DFT results

rVV10 gives Zr₂TiS₂Se₄ (C2/m) (+1.5% (010) biaxial strain) a strain energy of 2.759 meV/atom and an average in-plane stress (tensile positive) of 1.197 GPa. DFT (LDA) gives CsHgBiF₆ (cesium mercury bismuth fluoride) (P312) (remark: doubtful) a hole effective mass (harmonic mean over directions) of 4.617 m_e. DFT-PBEsol predicts that intermetallic Rh₃PtAl₄ (Pmmm) has a softest optical mode frequency at q = 0 (negative if unstable) of 95.04 cm-1. hybrid DFT (HSE06) predicts that Ge₇SSe₅Te (R3m) has a calculated energy gap of 0.50 eV. rev-vdW-DF2 gives intermetallic Hf₂ZnIn (P4/mmm) (remark: doubtful: it includes the strain energy of another functional's geometry) a ΔHf of -0.18 eV atom⁻¹. PET-OMAD-S (machine-learned potential) gives In₆NP₂As₃ (P3m1) (-1% (0001) biaxial strain) a volume per atom of 24.7 Å³ per atom. DFT-PBEsol gives MoW₂B₆ (molybdenum tungsten boride) (R-3m) (remark: doubtful: the cells may differ in a second way, such as a distortion that only some of them made, so their differences needn't come from the stated change) a maximum zone-centre vibrational frequency of the computational cell of 883.4 cm-1. r2SCAN+D3(BJ) gives Se (Cmcm) a volume per atom of 29.2 Å³ per atom. Experimentally, Se (P21/c) has a volume of 29.25 Å³/atom (150 K, diffraction).